## Ru7Pd (space group Im-3m), on the lattice of Fe7Pd
PBEsol results
lowest optical phonon frequency at Γ (imaginary shown as negative): -307.1 cm-1

## Hf2SnPtSe8 (space group P2/m), +2.4% uniaxial strain along [100], other dimensions held
rVV10 results
lowest optical phonon frequency at Γ (imaginary shown as negative): -51.60 cm-1

## CdZnS₂ (space group P3m1, #156), (0001) biaxial strain, ε_∥ = +2%, ε_⊥ = 0
DD-PBE0 results
computed bandgap energy: 2.4 eV

## rutile MoO2 (space group P42/mnm)
HSE06 results
average volume per atom: 11 A^3/atom
experiment: volume = 11.02 Å³/atom (diffraction)